With r²SCAN, we obtain for Ru3Ni (space group P-6m2) an electronic density of states near the Fermi level (within about 0.2 eV) of 0.924 states/eV per atom, an avg. Fermi velocity vF of 4.390 10⁵ m/s, a modulus of rigidity (Hill average) of 152.3 GPa, a Young's modulus E in the Hill approximation of 390.7 GPa, an elastic modulus C11 of 533.2 GPa and an elastic modulus C12 of 194.6 GPa.
Calculations on YNi₂B₂C (space group #139) with GGA-PBE yield an electronic density of states near the Fermi level (within about 0.2 eV) of 0.477 states/eV per atom, a ħω_p (directional average) of 4.536 eV, an ab-plane unscreened plasma frequency of 4.745 eV, a free-carrier plasma energy in the c direction of 4.086 eV, a (ρλ)_avg over directions of 10.07 10⁻¹⁶ Ω m² and a ρ0λ within the basal plane of 9.210 10⁻¹⁶ Ω m². When it is measured, the plasma energy is 4.25 eV (reflectance and EELS) and the plasma energy is 4.25 eV (by reflectance and electron energy loss).
Calculations on MoIrGe₂ (space group #4) (-1.6% biaxial strain in the (001) plane) with PW91 yield an electronic density of states near the Fermi level (within about 0.2 eV) of 0.612 states/eV per atom.
Calculations on Fe4C (space group Pm-3m) (on the lattice of Fe4N) with PW91 yield an electronic density of states near the Fermi level (within about 0.2 eV) of 1.112 states/eV per atom, an electron spin polarization in an energy window around EF of -50.46 % and a maximum atom-resolved spin moment of 2.929 μ_B.
With r²SCAN, we obtain for LaIr₃B₂ (space group #191) an electronic density of states near the Fermi level (within about 0.2 eV) of 0.342 states/eV per atom.
With GGA-PBE, we obtain for NiPt (space group #156) (+1.6% biaxial strain in the (11-20) plane, other dimensions held) an electronic density of states near the Fermi level (within about 0.2 eV) of 1.570 states/eV per atom, an electron spin polarization in an energy window around EF of -65.76 %, a maximum atom-resolved spin moment of 0.846 μ_B, a strain energy of 9.927 meV atom⁻¹ and an average in-plane normal stress (+ tensile, − compressive) of 7.115 GPa. As measured, unstrained Ni0.5Pt0.5 (alloy, Fm-3m) has an ordered moment of 0.28 μB (for Ni, magnetic diffuse neutron scattering).
With LDA, we obtain for CuGaSe₂ (space group #123) (+1.5% uniaxial strain along [001]) an electronic density of states near the Fermi level (within about 0.2 eV) of 0.402 states/eV per atom and an avg. Fermi velocity vF of 7.542 10⁵ m/s.
Calculations on MoN (space group #194) (-2.4% biaxial strain in the (0001) plane, other dimensions held) with r²SCAN yield an electronic density of states near the Fermi level (within about 0.2 eV) of 0.327 states/eV per atom, a strain energy of 32.50 meV atom⁻¹ and an average in-plane normal stress (+ tensile, − compressive) of -23.14 GPa.
With r2SCAN+rVV10, we obtain for Cr2OTeBr2 (space group Pmm2) an electronic density of states near the Fermi level (within about 0.2 eV) of 0.437 states/eV per atom, an electron spin polarization in an energy window around EF of 90.37 % and a maximum atom-resolved spin moment of 3.759 μ_B.
Calculations on WVS2Se2 (space group P3m1) (+2% biaxial strain in the (0001) plane, other dimensions held) with PBE+D3(BJ) yield an electronic density of states near the Fermi level (within about 0.2 eV) of 0.250 states/eV per atom, an electron spin polarization in an energy window around EF of -55.99 %, a maximum atom-resolved spin moment of 0.766 μ_B, a strain energy of 10.31 meV atom⁻¹ and an average in-plane normal stress (+ tensile, − compressive) of 4.481 GPa.
With rSCAN, we obtain for NbTa₂MoC₄ (space group #35) an electronic density of states near the Fermi level (within about 0.2 eV) of 0.674 states/eV per atom.
Calculations on NbMo₃C₂N₂ (space group #6) with optB88-vdW yield an electronic density of states near the Fermi level (within about 0.2 eV) of 0.262 states/eV per atom.
With GGA-PBEsol, we obtain for B₂NAs (space group #156) (remark: doubtful) an electronic density of states near the Fermi level (within about 0.2 eV) of 0.048 states/eV per atom.
Calculations on Si7C (space group P-43m) (-4.5% biaxial strain in the (001) plane, other dimensions held) with r²SCAN yield an electronic density of states near the Fermi level (within about 0.2 eV) of 0.051 states/eV per atom, a strain energy of 62.62 meV atom⁻¹ and an average in-plane normal stress (+ tensile, − compressive) of -14.31 GPa.
Calculations on AgIn (space group #164) (+3% biaxial strain in the (0001) plane, other dimensions held) with GGA-PBEsol (remark: doubtful: the k-mesh, or the interpolation on it, may be too coarse) yield an electronic density of states near the Fermi level (within about 0.2 eV) of 0.374 states/eV per atom and an avg. Fermi velocity vF of 9.272 10⁵ m/s.
Calculations on MoWO₅ (space group #107) (on the lattice of HfWO5) with GGA-PBEsol yield an electronic density of states near the Fermi level (within about 0.2 eV) of 0.443 states/eV per atom.